Simulation summary

| Compound | Space group | Case | Theory | Remark | Result | experimental value |
|---|---|---|---|---|---|---|
| tin(II) oxide | Pmn2$_1$, no. 31 | - | SevenNet-0 (machine-learned potential) | doubtful: it includes the strain energy of another functional's geometry | formation energy -1.24 eV per atom | SnO (P4/nmm): formation enthalpy -285.8 kJ/mol (298 K, Barin thermochemical tables) |
| zinc-blende GaBi | F-43m | at 4 GPa | GGA-PBE | without LO-TO splitting | highest zone-center phonon frequency 192 cm⁻¹ | - |
| strontium magnesium niobate | P$\bar{3}$m1, no. 164 | under uniaxial strain of +1% in the [11$\bar{2}$0] direction, other dimensions fixed | GGA-PBE | - | calculated smallest direct gap 2.984 eV | - |
| alpha′-CoFe | - | - | GGA-PBEsol | - | density 8.581 g/cm³; mean distance to the nearest neighbour 2.434 Å; lattice constant a 2.811 Å; mean distance from the Fe site to its 8 nearest neighbours 2.434 Å | density 8.23 g/cm³ (wairauite, calculated from X-ray cell), a = 2.856 Å |
| FePt$_2$Ni | P4/mmm, no. 123 | ε_[001] = -2%, uniaxial | GGA-PBEsol | - | net magnetic moment 1.16 μB per atom | - |
| indium monoantimonide | - | - | DFT-LDA | without LO-TO splitting | highest zone-center phonon frequency 184 cm⁻¹ | highest zone-centre phonon 180 cm⁻¹ (zinc blende, Raman spectroscopy) |
| Sr$_4$Bi$_2$O | I4/mmm, no. 139 | - | HSE06@PBE | - | calculated band gap 1.54 eV | - |
| γ-TiCu | P4/nmm | - | DFT-LDA | doubtful: it includes the strain energy of another functional's geometry | energy relative to the P-6m2 structure -237.1 meV/atom | - |
| L12-ordered Au$_3$Cu | - | - | GGA-PBEsol | - | mean Fermi velocity 8.847 10⁵ m/s | - |
| CuPt-ordered Ga$_{0.5}$Al$_{0.5}$As | R3m, no. 160 | ε_[0001] = +0.75%, uniaxial | GGA-PBE | - | mean electron effective mass 0.05 electron masses | - |
| Ba$_2$SrTi$_3$O$_9$ | Amm2, no. 38 | (001) biaxial strain, ε = -1.6% | GGA-PBEsol | - | energy relative to the unstrained cell 7.862 meV/atom; mean in-plane stress, positive in tension -6.231 GPa | - |
| ordered Sn$_{0.5}$Ge$_{0.5}$O$_2$ | P2$_1$/c, no. 14 | (001) biaxial strain, ε = -0.8% | SCAN | - | calculated band gap 1.64 eV | - |
| Ni4MnC2P | I4/mcm | - | GGA-PBE | - | volume 9.6 Å³ per atom | - |
| MoSSe | P63mc | +1.6% uniaxial strain along [1-100] | GW (G0W0@PBE) | doubtful: the k-points may have missed a band edge, or a crossing of bands | calculated band gap 1.20 eV | MoSSe (Janus 1H monolayer, P3m1): optical gap 1.75 eV (monolayer, 77 K, photoluminescence) |
| indium mononitride | - | external pressure of 3 GPa | PET-OMat-S (machine-learned potential) | - | shear modulus (Hill average) 56.69 GPa; Young's modulus (Hill average) 149.2 GPa; elastic constant C11 218.2 GPa; elastic constant C12 104.0 GPa; elastic constant C13 90.91 GPa; elastic constant C33 211.9 GPa | InN (P63mc): C11 225 GPa (film, grazing-incidence inelastic x-ray scattering), C13 108 GPa (film, grazing-incidence inelastic x-ray scattering), C33 265 GPa (film, grazing-incidence inelastic x-ray scattering); InN (wurtzite, P63mc) at ambient pressure: C12 104 GPa (300 K) |
| ordered W$_{0.5}$Mo$_{0.5}$O$_3$ | - | atomically thin sheet | HSE | doubtful | ionization potential 9.24 eV | - |
| CaPbTi$_2$O$_6$ | Pmm2, no. 25 | - | PBEsol0 | - | calculated smallest direct gap 4.720 eV | - |
| GaAs | P63/mmc | - | GGA-PBE | - | bulk modulus 69 GPa | GaAs (F-43m): bulk modulus 74.66 GPa (298 K, isothermal) |
| nickel monoboride | Pm$\bar{3}$m, no. 221 | - | GGA-PBE | - | volume 8.0 Å³ per atom | NiB (Cmcm): volume 8.02 Å³/atom (diffraction) |
| InGa$_6$AlN$_8$ | Pm, no. 6 | (010) biaxial strain, ε = +1% | r²SCAN | - | energy relative to the unstrained cell 2.821 meV/atom; mean in-plane stress, positive in tension 3.821 GPa | - |
| Mg2SbCl | R3m | - | r²SCAN | doubtful: it includes the strain energy of another functional's geometry | formation energy -0.80 eV per atom | - |
| WMoSi$_2$C$_4$ | P3m1, no. 156 | (0001) biaxial strain, ε = -1% | PET-OMAD-S (machine-learned potential) | - | energy relative to the unstrained cell 2.833 meV/atom; mean in-plane stress, positive in tension -3.943 GPa | - |
| W4Mo3 | Fmm2 | - | vdW-DF | - | density of states within about 0.2 eV of the Fermi level 0.519 states/eV per atom | - |
| WRe | Cmmm, no. 65 | +2% (100) biaxial strain, out-of-plane dimension fixed | GGA-PBE | doubtful: differences from other cells or methods may come from unequal k-meshes, smearings or other settings; without LO-TO splitting | highest zone-center phonon frequency 177 cm⁻¹ | - |
| potassium tetrafluoroargentate(II) | I4/mmm, no. 139 | (110) biaxial strain, ε = +1.5% | r²SCAN | - | density of states within about 0.2 eV of the Fermi level 0.341 states/eV per atom; energy relative to the unstrained cell 0.906 meV/atom; mean in-plane stress, positive in tension 0.739 GPa | - |
| BaCaTa$_2$O$_6$ | I$\bar{4}$2m, no. 121 | - | GGA-PBE | - | volume 13.5 Å³ per atom | - |
| In$_2$Sb$_2$SeTe$_5$ | Cm, no. 8 | - | DFT-LDA | - | volume 29.5 Å³ per atom | - |
| ordered Hf$_{0.5}$Zr$_{0.5}$C | P4/mmm, no. 123 | using the HfTiC$_2$ cell parameters | WC | - | density of states within about 0.2 eV of the Fermi level 0.139 states/eV per atom | - |
| Ge$_4$WZrO$_8$ | P2/m, no. 10 | - | RPBE | doubtful | density of states within about 0.4 eV of the Fermi level 0.241 states/eV per atom | - |
| PrFeNi$_3$B | P6/mmm, no. 191 | - | GGA-PBE | - | lattice constant a 5.115 Å; lattice constant c 6.999 Å | - |
| Ba$_2$TiRuO$_6$ | P4/mmm, no. 123 | - | DFT-LDA | - | net magnetic moment 0.00 μB per atom | - |
| ZrTe | P-6m2 | - | optB86b-vdW | - | formation energy -0.95 eV per atom | - |